Computed values

Within HSE06, Sr<sub>3</sub>AsSb (Pmmn) is found to have an enthalpy of formation of -1.22 eV atom⁻¹.

Au<sub>2</sub>Ni<sub>2</sub>SnSb (I4mm) was studied in PBEsol, where its enthalpy of formation equals -0.12 eV atom⁻¹.

Within PET-OMat-S (machine-learned potential), Zr<sub>3</sub>IrZnNiAl<sub>3</sub> (P-6) (remark: doubtful: it relaxed to a cell whose proportions differ from the given one's by over 8%) is found to have a minimum optical phonon frequency ω<sub>min</sub> at the Γ point (imaginary modes negative) of 122.2 1/cm.

thallium cobalt trichloride (TlCoCl<sub>3</sub>) (P6<sub>3</sub>/mmc) (-2.4% (10-10) biaxial strain) was studied in PBEsol, where its lattice constant c equals 5.555 angstrom, its mass per unit volume equals 5.590 g cm⁻³, its mean NN distance equals 2.552 angstrom, its minimum distance from Co to its nearest neighbors equals 2.356 angstrom, its distance from Co to its farthest first-shell neighbor equals 2.385 angstrom and its out-of-plane strain ε<sub>⊥</sub> for the (10-10) orientation equals 1.902 %. Experimentally, unstrained TlCoCl3 (P63/mmc) has a = 6.907, c = 5.981 Å (X-ray powder photographs).

TiSn2Te6 (P-31m) was studied in rVV10 (remark: doubtful: it relaxed to a cell whose proportions differ from the given one's by over 8%), where its electronic DOS in a window of about ±0.2 eV centered on the Fermi energy equals 0.953 states/eV per atom, its polycrystalline shear modulus in the Voigt-Reuss-Hill approximation equals 7.24 GPa, its modulus of elasticity (Hill average) equals 20.41 GPa, its C11 equals 57.74 GPa, its C12 equals 29.29 GPa and its C13 equals 30.15 GPa.

Within PBEsol+D3(BJ), HgZnSeTe (R3m) is found to have an atomic volume of 28.4 Å³/atom.

Within HSE06, MgSiO3 (R32) is found to have a theoretical E<sub>g</sub>^dir of 7.392 eV. When MgSiO3 (enstatite, Pbca) is measured, the band gap is 8.8 eV (300 K, normal-incidence specular reflectance).

Within HSE12s, Hf<sub>2</sub>WAu (P4/mmm) is found to have a C13 of 121.0 GPa, a C33 of 194.4 GPa, a C44 of 60.59 GPa, a Hill-averaged Poisson ratio of 0.348, a polycrystalline longitudinal sound velocity of 3.781 km s⁻¹ and a polycrystalline transverse sound velocity of 1.826 km s⁻¹.

Within r2SCAN, BaSrH<sub>3</sub>I (C2/m) is found to have a minimum optical phonon frequency ω<sub>min</sub> at the Γ point (imaginary modes negative) of 54.57 1/cm, a mean clamped-ion dielectric constant of 4.192 and an orientationally averaged refractive index in the long-wavelength limit of 2.047.

Bi8Te3S9 (Pm) was studied in r²SCAN+D3(BJ), where its nearest-neighbor distance averaged over S atoms equals 2.641 angstrom and its nearest-neighbor distance averaged over Te atoms equals 3.006 angstrom.

Within r2SCAN, Pt<sub>3</sub>Rh (Pm-3m) is found to have an atomic volume of 14.9 Å³/atom.

CaSr2As2 (P-3m1) was studied in PBEsol, where its atomic volume equals 29.9 Å³/atom.

TiTaMnNi (F-43m) (-0.5% (001) biaxial strain) was studied in PET-MAD-S 1.6 (machine-learned potential), where its E<sub>strain</sub> equals -0.166 meV/atom and its average in-plane normal stress (+ tensile, − compressive) equals 0.364 GPa.

Pb4Bi (P-3m1) was studied in r2SCAN, where its mass per unit volume equals 11.00 g cm⁻³, its mean NN distance equals 3.502 angstrom, its length of lattice vector a equals 3.502 angstrom, its lattice constant c equals 14.75 angstrom and its average distance from the Pb site to its 12 nearest neighbors equals 3.540 angstrom.

Hg₅SSeTe₃ (R3m, No. 160) (uniaxial strain ∥ [0001]: +2%) was studied in r2SCAN, where its E<sub>strain</sub> equals 2.211 meV/atom and its uniaxial stress σ (positive in tension) equals 1.106 GPa.

Within SevenNet-l3i5 (machine-learned potential), Ca<sub>4</sub>Cu<sub>4</sub>SbAs<sub>3</sub> (I4mm) is found to have a B<sub>0</sub> of 50 GPa.